First-principles data

[DFT-LDA] cubic AlNbRu2 (#225), +1.6% uniaxial strain along [001]: mean atomic volume = 14.3 A^3/atom [experimental value: unstrained AlNbRu2 (Fm-3m): volume 14.43 Å³/atom (diffraction)]
[hybrid DFT (HSE06)] tetragonal Cu2GdO2ScTe2 (#99): lowest optical-branch frequency at the BZ center (negative for an imaginary mode) = 42.32 cm-1
[WC] rhombohedral MnOSc2 (#160): DOS within ~0.2 eV of EF = 0.710 states/eV per atom, mean carrier speed at the Fermi energy = 2.609 10⁵ m/s, spin polarisation in the vicinity of the Fermi level = -22.01 %, maximum spin magnetic moment on a single atom = 3.313 μB
[DFT-LDA] monoclinic MgPbS3Se3Sn4 (#10): calculated E_gap = 0.00 eV
[hybrid DFT (HSE06)] cubic Ba3OZn (#221), on the lattice of Ca3ZnO: calculated E_gap = 0.00 eV
[DFT (r2SCAN)] tetragonal As3BGa2 (#119), +1.5% biaxial strain in the (001) plane: perpendicular strain ε⊥ along the (001) normal = -1.067 %
[PET-OMAD-S (machine-learned potential)] tetragonal InMg2Sc (#123) (remark: without LO-TO splitting): ω_max(Γ) = 256 cm-1
[SevenNet-0 (machine-learned potential)] monoclinic As2BaHfO8 (#12): E_form = -2.27 eV/atom